Ga₂AlP₂As (Cm) was studied in HSEsol, where its calculated energy band gap equals 2.05 eV. TaPd₅ (Cmmm) (ε_biax = +0.8% in the (010) plane) was studied in MACE-MPA-0 (machine-learned potential), where its volume per atom equals 15.7 Å^3/atom. Within AM05, In₅N₃P₂ (R3̄m) (remark: doubtful) is found to have an electronic DOS in a window of about ±0.2 eV centered on the Fermi energy of 0.236 states/eV per atom. Sc₃HfZn₄ (P4/mmm) was studied in PBEsol, where its volume per atom equals 17.8 Å^3/atom. Mo₆IrAl (Pm3̄) was studied in PBEsol, where its polycrystalline longitudinal elastic wave velocity v_l equals 6.317 km s⁻¹, its S-wave velocity of the polycrystalline material equals 3.375 km s⁻¹ and its Debye characteristic temperature from elastic data equals 455.1 K. Within HSE06, V₂GaC MAX phase (ε_biax = +3% in the (0001) plane) is found to have a calculated energy band gap of 0.00 eV. Within r2SCAN, germanium disulphide (GeS₂) (I4̄2d) (+1.2% strain applied along the [110] axis) is found to have a volume per atom of 24.2 Å^3/atom. In the lab, unstrained GeS2 (I-42d) shows a volume of 22.88 Å³/atom (diffraction). Within HISS, TiOs2Pb (Fm-3m) (remark: doubtful) is found to have a calculated E_g (direct) of 0.849 eV. Within PBEsol, iron monosilicide (FeSi) (P6/mmm) is found to have a volume per atom of 12.6 Å^3/atom. Within r2SCAN, CoCuSn₈ (C222) (in the unit cell of CuPtSn₈) is found to have a lowest zone-center optical phonon frequency (negative if imaginary) of 36.92 cm^-1. Within HSEsol+SOC, RhPtAs (F4̄3m) is found to have an electronic DOS in a window of about ±0.2 eV centered on the Fermi energy of 0.395 states/eV per atom and an average Fermi velocity of 4.606 10⁵ m/s. LaBiFeAlO6 (R3) was studied in rMGGAC (remark: not the ground state), where its net magnetic moment μ equals 0.50 μB per atom. Zn2Cd2STe3 (C2) was studied in rMS-RPBEl, where its E_f equals -0.46 eV/atom. TaV4CN4 (P3m1) was studied in PBEsol, where its calculated energy band gap equals 0.00 eV. Pb₃CdSe₂Te₂ (R3m) was studied in r2SCAN (remark: doubtful), where its average electron effective mass equals 0.17 m₀. Within PBEsol, LiLu₂O₃H (Immm) is found to have a bulk modulus B_0 of 164 GPa. Within r2SCAN+SOC, AgSbSn (I4mm) is found to have an E_f of 0.22 eV/atom. Within r2SCAN, orthorhombic LaYO3 (Pnma) (-2.4% biaxial strain in the (001) plane) is found to have a volume per atom of 14.9 Å^3/atom. Within r2SCAN, Cu₂SiS₃ (Imm2) is found to have an E_f of -0.56 eV/atom. RbVOBr₃Cl (P1) was studied in WC, where its calculated energy band gap equals 0.79 eV. baria (BaO) (P6₃/mmc) was studied in PBEsol+D3(BJ), where its calculated energy band gap equals 2.18 eV. Experiment gives BaO (phase not stated) a band gap of 3.8 eV (123 to 303 K). Within LDA, CaV2O6 (C2/m) (-0.5% uniaxial strain along [001]) is found to have a calculated E_g (direct) of 2.736 eV. Within HSE06, Nb₄Cu (Fmmm) (in the unit cell of Nb₄Au) is found to have a calculated energy band gap of 0.00 eV. Ba2LaNbO6 (C2/m) (-1% uniaxial strain along [010]) was studied in PET-MAD-S 1.6+D3(BJ) (machine-learned potential), where its volume per atom equals 15.9 Å^3/atom. Experiment gives unstrained Ba2LaNbO6 (C2/m) a volume of 15.61 Å³/atom (300 K, diffraction). Ca₂BiSb₂ (Immm) (ε_biax = +2.4% in the (100) plane) was studied in rev-vdW-DF2, where its electronic DOS in a window of about ±0.2 eV centered on the Fermi energy equals 0.464 states/eV per atom, its energy relative to the unstrained structure equals 6.693 meV/atom and its mean in-plane normal stress in the tension-positive convention equals 1.328 GPa. PbSiO3 (Pm-3m) was studied in MACE-MPA-0 (machine-learned potential) (remark: without LO-TO splitting), where its ω_max(Γ) equals 489 cm^-1. Within r2SCAN, SrInGeH (P3m1) (remark: doubtful: two programs disagree under PBEsol) is found to have a direction-averaged hole mass m_h (harmonic mean) of 0.185 m₀. Within MVS, InSb₂Se (P1̄) is found to have a calculated E_g (direct) of 1.109 eV. Ca₃Se₂Te (P3̄m1) was studied in PBEsol, where its volume per atom equals 27.2 Å^3/atom. Within HSE06, TiTaW4 (Cmmm) is found to have an E_f of -0.07 eV/atom. BiIn₂SbTe₆ (Pm) (+3% (001) biaxial strain, out-of-plane dimension fixed) was studied in r2SCAN+D3(BJ), where its mean nearest-neighbor separation equals 2.994 Å, its shortest In–X distance (X in the first shell) equals 2.912 Å and its longest In–X distance (X = first-shell neighbor) equals 3.227 Å. Ni₂AuSn₂ (P3m1) was studied in LDA, where its volume per atom equals 16.3 Å^3/atom.